{"formula": "Si2GeSn", "sg": "P3m1", "case": "Al substituting for Si (next to 1 Si and 3 Sn), 1 in 18", "xc": "LDA", "remark": "doubtful", "net spin moment of the cell [μB]": 0.467, "largest spin moment on one atom [μB]": 0.059}
{"formula": "IrCoGeSi", "sg": "P21", "case": "(100) surface, 13.9 Å film", "xc": "PBE", "work function [eV]": 4.54}
{"formula": "zinc-blende HfC(110) surface", "case": "5.3 Å film", "xc": "PBEsol", "mean distance to the nearest neighbour [Å]": 2.102, "distance between the film's outermost nuclei [Å]": 3.407, "shortest distance between two atoms [Å]": 2.097}
{"formula": "MgSiO₃", "sg": "C2/m, monoclinic", "xc": "PBE", "mean distance from Si to its nearest neighbour [Å]": 1.630}
{"formula": "CsCl-type AgSc(110) surface", "case": "14.6 Å film", "xc": "LDA", "work function [eV]": 3.87}
{"formula": "ordered Mo₀.₂₅W₀.₇₅S₂", "case": "two-dimensional structure", "xc": "optB86b-vdW", "electron affinity [eV]": 4.18}
{"formula": "hafnium titanium sulfide Hf₂TiS₆", "sg": "C2/m, monoclinic", "case": "two-dimensional structure, 1 layer", "xc": "LDA", "cleavage energy [J/m²]": 0.28}
{"formula": "H₂MnO₂", "sg": "C2/m, monoclinic", "case": "neutral H interstitial (Hᵢ), 30-atom cell, from the pure elements", "xc": "LDA", "remark": "doubtful: it includes the strain energy of another functional's geometry", "defect formation energy [eV]": 1.79}
{"formula": "La-Sn-Pb compound LaSn₂Pb", "sg": "P4/mmm, tetragonal", "xc": "WC", "remark": "doubtful: it includes the strain energy of another functional's geometry", "energy of mixing from LaPb3 and LaSn3 in the Pm-3m structure [meV/atom]": 7.528}
{"formula": "ordered InAs₀.₅P₀.₅", "sg": "P4̄m2, tetragonal", "case": "neutral In vacancy (V_In), 32-atom cell, from the pure elements", "xc": "r2SCAN", "remark": "doubtful: it includes the strain energy of another functional's geometry", "defect formation energy [eV]": 4.34}
{"formula": "scandium gallium aluminum nitride ScGaAlN₃", "sg": "Imm2, orthorhombic", "case": "(010) surface, 4.4 Å film", "xc": "HSE06", "theoretical smallest direct gap [eV]": 2.987}
{"formula": "ordered CdInAl₀.₅Ga₀.₅O₄", "sg": "R3m, rhombohedral", "xc": "PBEsol", "mean electron mass [electron masses]": 0.18}
{"formula": "nickeline (NiAs)", "case": "(112̄0) surface, 3.6 Å film", "xc": "PBE", "work function [eV]": 4.62}
{"formula": "gallium phosphide GaP", "case": "(110) surface, 15.6 Å film", "experiment": "ionisation energy = 6.01 eV ((110) face)", "xc": "HSE06@PBE", "ionization potential [eV]": 5.74}
{"formula": "LiNa₂SbO₄", "sg": "P6̄m2, hexagonal", "case": "neutral Na-on-Li antisite defect (Na_Li), under -1% of biaxial strain in the (0001) plane (on the ordered crystal's own axes), 32-atom cell", "xc": "HSE06", "theoretical gap between filled and empty levels [eV]": 0.000}
{"formula": "lithium palladium antimonide LiPd₂Sb", "sg": "Fm3̄m, cubic", "case": "(110) surface, 11.3 Å film", "xc": "r2SCAN", "theoretical band gap [eV]": 0.00}
{"formula": "γ-AgI", "experiment": "volume = 34.31 Å³/atom (diffraction)", "xc": "PET-MAD-S 1.6+D3(BJ) (machine-learned potential)", "volume [Å³ per atom]": 34.7}
{"formula": "chromium iodide CrI₃", "case": "two-dimensional structure", "xc": "WC", "net moment [μB per atom]": 0.75}
{"formula": "ordered GeS₀.₅Te₀.₅(010) surface", "sg": "Cm, monoclinic", "case": "4.0 Å film", "xc": "HSE06@PBE", "electron affinity [eV]": 3.71}
{"formula": "nickel tin antimonide NiSnSb₂", "sg": "R3m, rhombohedral", "case": "(112̄0) surface, 8.4 Å film", "xc": "PBEsol", "theoretical band gap [eV]": 0.00}
{"formula": "lead silicide PbSi₂", "sg": "P6̄m2, hexagonal", "xc": "PBE", "energy of formation [eV per atom]": 0.39}
{"formula": "ordered In₀.₂₅Ga₀.₇₅N(010) surface", "sg": "Cm, monoclinic", "case": "4.9 Å film", "xc": "PBEsol", "surface energy [J/m²]": 1.72}
{"formula": "TaWN2", "sg": "Cm", "case": "(010) surface, 7.6 Å film", "xc": "PBEsol", "work function [eV]": 3.99}
{"formula": "WMo3Se6Te2", "sg": "Pm", "xc": "PBE+D3(BJ)", "remark": "doubtful", "mean electron mass [electron masses]": 0.49}
{"formula": "Hf2TiC3", "sg": "Cmmm", "case": "(010) surface, 6.8 Å film", "xc": "PBEsol", "work function [eV]": 4.26}
{"formula": "ordered Ta₀.₅Nb₀.₅As₀.₅P₀.₅", "sg": "Imm2, orthorhombic", "xc": "PBE", "remark": "doubtful: it includes the strain energy of another functional's geometry", "energy of formation [eV per atom]": -0.77}
{"formula": "ordered HfSSe₀.₅Te₀.₅", "sg": "Pm, monoclinic", "xc": "r2SCAN+D3(BJ)", "lattice constant a [Å]": 6.274, "lattice constant b [Å]": 3.735, "lattice constant c [Å]": 6.464, "density [g/cm³]": 6.881, "mean distance to the nearest neighbour [Å]": 2.610, "β of the conventional cell [°]": 90.30}
{"formula": "GaIn₅P₂As₄", "sg": "Pm, monoclinic", "xc": "PBE", "lattice constant a [Å]": 7.409, "lattice constant b [Å]": 4.262, "lattice constant c [Å]": 10.47}
{"formula": "ordered In₀.₅Al₀.₅N", "sg": "P3m1, trigonal", "case": "substitutional C impurity at the N site (C_N) (next to 3 Al and 1 In), 1 in 18", "xc": "vdW-DF-C09", "remark": "doubtful: it includes the strain energy of another functional's geometry", "substitution energy [eV]": 4.36}
{"formula": "titanium cobalt nickel silicide Ti₃Co₂NiSi₃", "sg": "Amm2, orthorhombic", "case": "(110) surface, 3.5 Å film", "xc": "PBE", "work function [eV]": 3.85}
{"formula": "ordered Mg₀.₇₅Zn₀.₂₅O", "sg": "Pm3̄m, cubic", "case": "neutral Zn vacancy (V_Zn), 32-atom cell, from the pure elements", "xc": "PET-OMat-S (machine-learned potential)", "defect formation energy [eV]": 3.67}
{"formula": "ZrHfO4", "sg": "I-4m2", "case": "neutral Zr vacancy, 30-atom cell, from the pure elements", "xc": "LDA", "remark": "doubtful: it includes the strain energy of another functional's geometry", "defect formation energy [eV]": 18.74}